Computed values

Formula, Space group, Case, Method, Remark, Result, expt.
calcium manganese aluminum silicide (Ca₃MnAl₂Si₃), P6₃/mmc, -, GGA-PBE, -, net moment 0.0 μB per atom, -
Hf4CAs4, I4/mmm, -, PET-OMat-S (machine-learned potential), without LO-TO splitting, top optical phonon 348 cm⁻¹, -
scandium iron aluminum oxide (Sc₂FeAlO₆), C2/m, -, MACE-MPA-0 (machine-learned potential), -, volume 11 Å³ per atom, -
SnGePCl, -, "free-standing 2D crystal, under an in-plane biaxial strain of +1.5%", HSE03, -, calculated smallest direct gap 1.625 eV, -
hafnium titanium oxide (HfTi₃O₈), Cmmm, keeping the GeTi₃O₈ lattice, GGA-PBEsol, -, lowest optical phonon at the zone centre (negative if imaginary) 27.91 cm⁻¹; mean electronic relative permittivity 6.946, -
tin silicide (SnSi₅), P3m1, +1.2% biaxial strain parallel to (0001), PET-OMAD-S (machine-learned potential), without LO-TO splitting, top optical phonon 470 cm⁻¹, -
calcium strontium niobium oxide (CaSrNb₂O₆), P4/mmm, -, GGA-PBEsol, -, density 5.315 g/cm³; mean distance to the nearest neighbour 2.159 Å; lattice constant a 4.000 Å; lattice constant c 7.998 Å; mean distance from the Nb site to its 6 nearest neighbours 2.000 Å, -
Fe2HfO4, Fd-3m, -, GGA-PBE, -, density of states within about 0.4 eV of the Fermi level 0.562 states/eV per atom; spin polarisation near the Fermi level -99.89 %; largest spin moment on one atom 3.518 μB, -
Cd₂SSe, P3m1, -, GGA-PBEsol, -, volume 26 Å³ per atom, -
TlAlSiO₄, P6₃, -, GGA-PBE, -, hole mass (harmonic mean over directions) 1.950 m_e, -
niobium phosphide (NbP), I4₁md, -2% biaxial strain parallel to (110), GGA-PBEsol, without LO-TO splitting, top optical phonon 409 cm⁻¹, "unstrained NbP (non-centrosymmetric body-centred tetragonal (NbAs type), I41md): highest zone-centre phonon 389.2 cm⁻¹ (single crystal, 300 K, polarized micro-Raman)"
cobalt nickel silicide (CoNiSi₄), C2/m, -, r²SCAN, "doubtful: the average over energy may be far from the value at the Fermi level itself, and can even change the other way", density of states within about 0.4 eV of the Fermi level 0.166 states/eV per atom, -
GeSi₃, Fmm2, -0.5% uniaxial deformation along [001], GFN1-xTB (tight binding), doubtful: the gap is so narrow that the bands may be crossed or inverted, calculated smallest direct gap 0.295 eV, -
Sn2Si5C2Ge5, R3m, +1% uniaxial strain along [0001], optB88-vdW, -, density of states within about 0.4 eV of the Fermi level 0.103 states/eV per atom, -
hafnium platinum silicide (HfPtSi), F-43m, +2% biaxial strain parallel to (110), MS2, -, volume 19 Å³ per atom, unstrained HfPtSi (Pnma): volume 15.91 Å³/atom (diffraction)
indium yttrium aluminum nitride (InY₂AlN₄), P3m1, "ε_biax = +1% in the (0001) plane, all other strains zero", GGA-PBEsol, doubtful, hole mass (harmonic mean over directions) 1.868 m_e, -